Simulation summary

We ran HSE06 on rock-salt silver bromide (Fm-3m, No. 225) and found that its isotropic shear modulus is 9.27 GPa, its isotropic Young's modulus is 25.7 GPa, its isotropic Poisson's ratio is 0.387, its elastic constant C11 is 52.5 GPa, its elastic constant C12 is 30.8 GPa and its elastic constant C13 is 30.8 GPa. In experiments on AgBr (Fm-3m), the shear modulus is 8.89 GPa (rock salt, 298 K, Hill average of single-crystal constants, ultrasonic pulse), the Young's modulus is 25.3 GPa, the Poisson's ratio is 0.399 (rock salt, single crystal, 300 K, Hill average of measured single-crystal constants, ultrasonic pulse), the C11 is 56.3 GPa (rock-salt, single crystal, 300 K) and the C12 is 33 GPa (rock-salt, single crystal, 300 K).
When berndtite (tin disulfide) (P-3m1, No. 164) is calculated with PBE0, the isotropic shear modulus is 12.1 GPa, the isotropic Young's modulus is 29.6 GPa, the isotropic Poisson's ratio is 0.223, the elastic constant C11 is 116 GPa, the elastic constant C12 is 29.2 GPa and the elastic constant C13 is 0.9 GPa.
We ran RPBE on rock-salt lithium iodide and found that its isotropic shear modulus is 9.92 GPa, its isotropic Young's modulus is 24.9 GPa, its isotropic Poisson's ratio is 0.253, its elastic constant C11 is 25.3 GPa, its elastic constant C12 is 12.5 GPa and its elastic constant C13 is 12.5 GPa. In experiments on LiI (Fm-3m), the shear modulus is 10.89 GPa (rock salt, single crystal, 295 K, Hill average of single-crystal constants, ultrasonic pulse), the Young's modulus is 27.45 GPa (NaCl structure, polycrystal, 298 K, Voigt-Reuss-Hill average of single-crystal constants, from single-crystal elastic constants), the Poisson's ratio is 0.264 (single crystal, 300 K), the C11 is 28.5 GPa (single crystal, 298 K) and the C12 is 14 GPa (NaCl type, 298 K, adiabatic).
We ran rVV10 on gray As (R-3m) and found that its isotropic shear modulus is 23.6 GPa, its isotropic Young's modulus is 59.5 GPa, its isotropic Poisson's ratio is 0.262, its elastic constant C11 is 113 GPa, its elastic constant C12 is 39.7 GPa and its elastic constant C13 is 30.0 GPa. When As (R-3m) is measured, the Young's modulus is 39 GPa, the C11 is 130 GPa (trigonal, single crystal, 298 K), the C12 is 30.3 GPa (single crystal, ultrasonic pulse echo) and the C13 is 62.3 GPa (295 K, quoted from Pace et al.).
We ran r2SCAN0 on rock-salt yttrium monosulfide (Fm-3m, No. 225) and found that its isotropic shear modulus is 44.3 GPa, its isotropic Young's modulus is 116 GPa, its isotropic Poisson's ratio is 0.315, its elastic constant C11 is 245 GPa, its elastic constant C12 is 35.1 GPa and its elastic constant C13 is 35.1 GPa. In the lab, it shows a shear modulus of 48.9 GPa (from the elastic constants, on a single crystal), a Young's modulus of 125.5 GPa (single crystal, isotropic average of ultrasonic single-crystal elastic constants), a Poisson's ratio of 0.284 (single crystal, isotropic average of ultrasonic single-crystal elastic constants), a C11 of 250 GPa and a C12 of 20 GPa.
When NaCl-type ytterbium arsenide is calculated with optB88-vdW, the isotropic shear modulus is 31.5 GPa, the isotropic Young's modulus is 80.7 GPa, the isotropic Poisson's ratio is 0.282, the elastic constant C11 is 152 GPa, the elastic constant C12 is 16.3 GPa and the elastic constant C13 is 16.3 GPa. Experiment gives it a C11 of 250.5 GPa (NaCl structure, single crystal, Brillouin scattering) and a C12 of 147.8 GPa (NaCl structure, single crystal, Brillouin scattering).
When LiYF4 (I41/a) is calculated with SCAN, the isotropic shear modulus is 34.5 GPa, the isotropic Young's modulus is 91.6 GPa, the isotropic Poisson's ratio is 0.327, the elastic constant C11 is 128 GPa, the elastic constant C12 is 55.9 GPa and the elastic constant C13 is 66.0 GPa. When LiYF4 (I41/a) is measured, the shear modulus is 35 GPa (Voigt average of ultrasonic elastic constants), the Young's modulus is 75 GPa (tetragonal, single crystal, 300 K), the Poisson's ratio is 0.32, the C11 is 121 GPa (single crystal), the C12 is 60.9 GPa (ultrasonic) and the C13 is 52.6 GPa (tetragonal, single crystal, 298 K).
We ran PBEsol on L12 Cu3Au (Pm-3m) and found that its isotropic shear modulus is 56.4 GPa, its isotropic Young's modulus is 152 GPa, its isotropic Poisson's ratio is 0.352, its elastic constant C11 is 215 GPa, its elastic constant C12 is 149 GPa and its elastic constant C13 is 149 GPa. In experiments on it, the C11 is 190.7 GPa (single crystal) and the C12 is 138.3 GPa (fcc, single crystal, ordered). In experiments on Cu3Au (fcc, Fm-3m), the Young's modulus is 114.74 GPa (polycrystal).
We ran optB88-vdW on Ti2CS MAX phase and found that its isotropic shear modulus is 133 GPa, its isotropic Young's modulus is 322 GPa, its isotropic Poisson's ratio is 0.205, its elastic constant C11 is 333 GPa, its elastic constant C12 is 98.4 GPa and its elastic constant C13 is 104 GPa. Experiment gives it a shear modulus of 128 GPa (hexagonal MAX phase, polycrystal, 298 K, sound velocities), a Young's modulus of 290 GPa (hexagonal 211 MAX phase, ceramic, 300 K, ultrasonic echo-pulse) and a Poisson's ratio of 0.16 (ultrasonic pulse-echo sound velocities).
When iron orthosilicate olivine is calculated with PBE0, the isotropic shear modulus is 45.3 GPa, the isotropic Young's modulus is 123 GPa, the isotropic Poisson's ratio is 0.351, the elastic constant C11 is 172 GPa, the elastic constant C12 is 96.0 GPa and the elastic constant C13 is 92.5 GPa. As measured, it has a shear modulus of 50.9 GPa (olivine, single crystal, 298 K, Hill average of single-crystal constants, resonance), a Young's modulus of 141 GPa (296 K, from the bulk modulus and Poisson's ratio measured by Chung) and a Poisson's ratio of 0.336 (olivine, single crystal, 298 K, Hill average of single-crystal constants, resonance).
We ran BEEF-vdW on GdFe3(BO3)4 (gadolinium iron borate) (R32, No. 155) and found that its isotropic shear modulus is 48.9 GPa, its isotropic Young's modulus is 132 GPa, its isotropic Poisson's ratio is 0.353, its elastic constant C11 is 278 GPa, its elastic constant C12 is 161 GPa and its elastic constant C13 is 88.7 GPa.
When YAl2 (yttrium dialuminide) (Fd-3m, No. 227) is calculated with rev-vdW-DF2, the isotropic shear modulus is 62.6 GPa, the isotropic Young's modulus is 150 GPa, the isotropic Poisson's ratio is 0.196, the elastic constant C11 is 176 GPa, the elastic constant C12 is 34.7 GPa and the elastic constant C13 is 34.7 GPa. When it is measured, the C11 is 171 GPa.
When C15 ZrFe2 (Fd-3m, No. 227) is calculated with revPBE, the isotropic shear modulus is 72.3 GPa, the isotropic Young's modulus is 185 GPa, the isotropic Poisson's ratio is 0.278, the elastic constant C11 is 216 GPa, the elastic constant C12 is 100 GPa and the elastic constant C13 is 100 GPa. When it is measured, the shear modulus is 75.6 GPa (longitudinal and transverse sound velocities), the Young's modulus is 186 GPa (polycrystal, sound velocities) and the Poisson's ratio is 0.26 (polycrystal, derived from the sound-velocity E and G of Okada et al.).
When zircon-type lutetium phosphate (I41/amd, No. 141) is calculated with r2SCANh, the isotropic shear modulus is 76.8 GPa, the isotropic Young's modulus is 199 GPa, the isotropic Poisson's ratio is 0.298, the elastic constant C11 is 308 GPa, the elastic constant C12 is 33.3 GPa and the elastic constant C13 is 108 GPa. In experiments on it, the shear modulus is 73.3 GPa (Hill average of elastic constants measured by Brillouin scattering), the Young's modulus is 192.1 GPa (Hill average of elastic constants measured by Brillouin scattering), the Poisson's ratio is 0.31 (Hill average of elastic constants measured by Brillouin scattering), the C11 is 320 GPa (Brillouin scattering), the C12 is 36 GPa (Brillouin scattering) and the C13 is 115 GPa (Brillouin scattering).
We ran PBEsol on copper manganese oxide (CuMnO2) (C2/m, No. 12) and found that its isotropic shear modulus is 41.0 GPa, its isotropic Young's modulus is 111 GPa, its isotropic Poisson's ratio is 0.350, its elastic constant C11 is 115 GPa, its elastic constant C12 is 61.3 GPa and its elastic constant C13 is 91.0 GPa.
When Ta2AlC MAX phase (P63/mmc) is calculated with PBE, the isotropic shear modulus is 124 GPa, the isotropic Young's modulus is 306 GPa, the isotropic Poisson's ratio is 0.238, the elastic constant C11 is 341 GPa, the elastic constant C12 is 116 GPa and the elastic constant C13 is 128 GPa. Experimentally, it has a shear modulus of 121 GPa (211 MAX phase), a Young's modulus of 292 GPa (polycrystal, experiment) and a Poisson's ratio of 0.2 (211 MAX phase).
When Ba4Ru3O10 (Cmce) is calculated with PBE+D3, the isotropic shear modulus is 43.6 GPa, the isotropic Young's modulus is 115 GPa, the isotropic Poisson's ratio is 0.317, the elastic constant C11 is 172 GPa, the elastic constant C12 is 74.7 GPa and the elastic constant C13 is 67.3 GPa.
We ran revTPSS on wulfenite (PbMoO4) (I41/a) and found that its isotropic shear modulus is 25.3 GPa, its isotropic Young's modulus is 67.8 GPa, its isotropic Poisson's ratio is 0.340, its elastic constant C11 is 108 GPa, its elastic constant C12 is 65.7 GPa and its elastic constant C13 is 50.9 GPa. As measured, it has a shear modulus of 24.5 GPa (wulfenite, single crystal, 298 K, isotropic average), a Young's modulus of 66 GPa, a Poisson's ratio of 0.35, a C11 of 109 GPa (wulfenite, 298 K), a C12 of 68.3 GPa (experiment of Coquin 1971) and a C13 of 53 GPa (ultrasound velocities).
We ran BEEF-vdW on rock-salt lithium bromide (Fm-3m, No. 225) and found that its isotropic shear modulus is 16.9 GPa, its isotropic Young's modulus is 41.9 GPa, its isotropic Poisson's ratio is 0.239, its elastic constant C11 is 43.8 GPa, its elastic constant C12 is 18.2 GPa and its elastic constant C13 is 18.2 GPa. As measured, it has a shear modulus of 15.06 GPa (rock salt, 295 K, Hill average of single-crystal elastic constants, ultrasonic pulse), a Young's modulus of 37.67 GPa (NaCl structure, polycrystal, 298 K, Voigt-Reuss-Hill average of single-crystal constants, from single-crystal elastic constants), a Poisson's ratio of 0.259 (rock salt, 300 K, Hill average of single-crystal elastic constants, ultrasonic pulse), a C11 of 39.4 GPa (rocksalt) and a C12 of 18.8 GPa (rock salt, single crystal).
When MgCr2O4 (magnesium chromite) (Cmcm, No. 63) is calculated with BLYP, the isotropic shear modulus is 82.9 GPa, the isotropic Young's modulus is 214 GPa, the isotropic Poisson's ratio is 0.292, the elastic constant C11 is 322 GPa, the elastic constant C12 is 107 GPa and the elastic constant C13 is 67.1 GPa.
When Os (P63/mmc) is calculated with revPBE, the isotropic shear modulus is 257 GPa, the isotropic Young's modulus is 632 GPa, the isotropic Poisson's ratio is 0.230, the elastic constant C11 is 717 GPa, the elastic constant C12 is 215 GPa and the elastic constant C13 is 211 GPa. Experimentally, it has a shear modulus of 275.2 GPa (single crystal, Hill average of measured single-crystal constants), a Young's modulus of 620 GPa (hexagonal, 298 K), a Poisson's ratio of 0.253 (A3 (hcp)), a C11 of 749.5 GPa (single crystal, 300 K), a C12 of 229.9 GPa (single crystal, 300 K) and a C13 of 217.8 GPa (single crystal, 300 K).
We ran revPBE+D3 on wolframite indium niobate and found that its isotropic shear modulus is 61.0 GPa, its isotropic Young's modulus is 163 GPa, its isotropic Poisson's ratio is 0.334, its elastic constant C11 is 241 GPa, its elastic constant C12 is 136 GPa and its elastic constant C13 is 138 GPa.
We ran vdW-DF2 on CuSe3Br (Pmna, No. 53) and found that its isotropic shear modulus is 8.38 GPa, its isotropic Young's modulus is 22.0 GPa, its isotropic Poisson's ratio is 0.314, its elastic constant C11 is 61.7 GPa, its elastic constant C12 is 11.6 GPa and its elastic constant C13 is 17.9 GPa.
We ran revPBE on cubic RbBH4 (F-43m) and found that its isotropic shear modulus is 5.60 GPa, its isotropic Young's modulus is 13.9 GPa, its isotropic Poisson's ratio is 0.240, its elastic constant C11 is 17.7 GPa, its elastic constant C12 is 4.5 GPa and its elastic constant C13 is 4.5 GPa.
We ran r2SCAN0 on C-type lutetium oxide and found that its isotropic shear modulus is 78.3 GPa, its isotropic Young's modulus is 204 GPa, its isotropic Poisson's ratio is 0.299, its elastic constant C11 is 257 GPa, its elastic constant C12 is 125 GPa and its elastic constant C13 is 125 GPa. Experiment gives Lu2O3 (Ia-3) a shear modulus of 69.31 GPa (Mn2O3 type, polycrystal, 293 K, 96% dense, resonance), a Young's modulus of 200 GPa (ceramic) and a Poisson's ratio of 0.287 (polycrystal, 95.7% dense, 293 K, sonic resonance).
When niobium tin carbide MAX phase is calculated with rev-vdW-DF2, the isotropic shear modulus is 83.9 GPa, the isotropic Young's modulus is 216 GPa, the isotropic Poisson's ratio is 0.286, the elastic constant C11 is 261 GPa, the elastic constant C12 is 102 GPa and the elastic constant C13 is 132 GPa. Experimentally, Nb2SnC (P63/mmc) has a Young's modulus of 216 GPa.
When Li2GeO3 (lithium metagermanate) (Cmc21, No. 36) is calculated with PBEsol, the isotropic shear modulus is 41.2 GPa, the isotropic Young's modulus is 104 GPa, the isotropic Poisson's ratio is 0.259, the elastic constant C11 is 128 GPa, the elastic constant C12 is 45.6 GPa and the elastic constant C13 is 47.6 GPa.
When Bi2ZnB2O7 (bismuth zinc oxyborate) (Pba2, No. 32) is calculated with HSE06+D3, the isotropic shear modulus is 51.9 GPa, the isotropic Young's modulus is 135 GPa, the isotropic Poisson's ratio is 0.298, the elastic constant C11 is 182 GPa, the elastic constant C12 is 72.4 GPa and the elastic constant C13 is 77.5 GPa.
We ran PBEsol on tetragonal CsPb2Br5 and found that its isotropic shear modulus is 9.48 GPa, its isotropic Young's modulus is 23.6 GPa, its isotropic Poisson's ratio is 0.246, its elastic constant C11 is 36.7 GPa, its elastic constant C12 is 20.0 GPa and its elastic constant C13 is 8.2 GPa.
When zinc-blende cadmium selenide (F-43m, No. 216) is calculated with r2SCAN+rVV10, the isotropic shear modulus is 14.4 GPa, the isotropic Young's modulus is 39.8 GPa, the isotropic Poisson's ratio is 0.377, the elastic constant C11 is 64.6 GPa, the elastic constant C12 is 48.8 GPa and the elastic constant C13 is 48.8 GPa. In the lab, CdSe (F-43m) shows a Young's modulus of 53 GPa (film, on GaSb (211)B substrate, nanoindentation). In the lab, CdSe (P63mc) shows a shear modulus of 15.3 GPa and a Poisson's ratio of 0.37.
When PbCrO4 (lead chromate) (P21/c, No. 14) is calculated with HSE06+D3 (remark: D3 may have made this false), the isotropic shear modulus is 22.2 GPa, the isotropic Young's modulus is 57.7 GPa, the isotropic Poisson's ratio is 0.298, the elastic constant C11 is 104 GPa, the elastic constant C12 is 17.8 GPa and the elastic constant C13 is 30.6 GPa.
When CaSnO3 (Pnma) is calculated with revPBE+D3, the isotropic shear modulus is 80.0 GPa, the isotropic Young's modulus is 203 GPa, the isotropic Poisson's ratio is 0.270, the elastic constant C11 is 274 GPa, the elastic constant C12 is 89.5 GPa and the elastic constant C13 is 107 GPa. Measurements on it find a shear modulus of 89.3 GPa (powder, ultrasonic interferometry).